Within r²SCAN, against HSE06's band edges, a fluorine atom occupying a nitrogen lattice site in Al3InN4 (Pmn21, no. 31) is found to have a donor ionization energy of 1.20 eV and a F defect level depth (deepest level) of 1.21 eV.
Within r2SCAN meta-GGA, Pt2Fe4Ca (P42/mnm, no. 136) is found to have a D_calc of 9.59 g/cm^3, a decomposition energy ΔEd (compound minus competing phases) of 132 meV per atom, a cohesive energy of 4.89 eV/atom and a DOS at EF of 0.57 per eV per atom.
Within r²SCAN+rVV10, the (001) surface of VTe2 (C2/m) is found to have a work function φ of 5.2 eV. As measured, VTe2 (P-3m1) has a work function of 4.7 eV (film, 1 layer, (001) face, 300 K, synchrotron photoemission).
Within r²SCAN+rVV10, HfSnO4 (Pnc2) is found to have a total magnetic moment per atom of 0.0 μB per atom.
Cu6KO8 (C2/m, no. 12) was studied in r²SCAN+U+rVV10, where its D_calc equals 4.65 g/cm^3 and its decomposition energy ΔEd (compound minus competing phases) equals 197 meV per atom.
Nb3Ru2O10 (P42/mnm, no. 136) was studied in r2SCAN meta-GGA, where its ΔHf equals -2.3 eV/atom.
Within r2SCAN meta-GGA, BaThAs2 (R-3m) (elements: metals) is found to have a minimum anti-site pair energy of 1.52 eV.
Within r2SCAN meta-GGA, SnLa2O (I-42d, no. 122) is found to have a rigidity modulus of 19 GPa and a Young modulus of 51 GPa.